Simulation summary

PBE run on TiNbSi (P-62m) finished: V/N = 16.0 Å³ per atom
r2SCAN run on CsClF (I4/mcm) finished: V/N = 28.7 Å³ per atom
r2SCAN run on Ba2TiVO6 (P4/mmm) finished: V/N = 12.5 Å³ per atom
r2SCAN run on MoRe3P2 (Pmn21) finished: V/N = 13.8 Å³ per atom
r2SCAN+rVV10 run on MnNiSb2 (P-3m1) finished: V/N = 19.0 Å³ per atom
r2SCAN run on Ba4S3Cl2 (R-3m) finished: V/N = 33.2 Å³ per atom
r2SCAN run on Cs3AgSe2 (Ibam) finished: V/N = 45.9 Å³ per atom
r2SCAN run on SrCd2As2 (I4/mmm) finished: V/N = 25.3 Å³ per atom
r2SCAN run on Er2Au2In (P4/mbm) finished: V/N = 22.6 Å³ per atom
r2SCAN run on GdRhTl5 (P4/mmm) finished: V/N = 24.9 Å³ per atom
r2SCAN run on Zr5CuIn3 (P63/mcm) finished: V/N = 21.4 Å³ per atom
r2SCAN run on Sc2Pt2Al (P4/mbm) finished: V/N = 18.2 Å³ per atom
PBE run on NaReSiN4 (I-4) finished: V/N = 16.2 Å³ per atom
r2SCAN+rVV10 run on SnBr2 (stannous bromide) (P21/m) finished: V/N = 34.3 Å³ per atom
r2SCAN run on LaB3O6 (lanthanum metaborate) (Cc) finished: V/N = 8.7 Å³ per atom; vs measured: LaB3O6 (C2/c): volume 10.60 Å³/atom (diffraction)
r2SCAN run on KAgNpS3 (Cmcm) finished: V/N = 25.2 Å³ per atom; vs measured: volume 24.65 Å³/atom (296 K, diffraction)
r2SCAN run on IrO(OH) (Pmn21) finished: V/N = 8.4 Å³ per atom
r2SCAN run on Y4B3C4 (P-1), spin polarization neglected finished: V/N = 13.9 Å³ per atom
r2SCAN+rVV10 run on B2 europium(II) selenide finished: V/N = 25.5 Å³ per atom; vs measured: EuSe (Fm-3m): volume 29.66 Å³/atom (diffraction)
PBE run on Na2AuSb (Cmcm) finished: V/N = 26.4 Å³ per atom; vs measured: volume 25.62 Å³/atom (diffraction)
PBE run on Rb2Pt3Se4 (Fmmm) finished: V/N = 29.2 Å³ per atom
PBE run on Rb2NaCoCl6 (Fm-3m) finished: V/N = 26.1 Å³ per atom
r2SCAN+U run on LiDy4CoO8 (C2/m) finished: V/N = 11.3 Å³ per atom
r2SCAN run on Rb2NiAs2 (Cmcm) finished: V/N = 30.2 Å³ per atom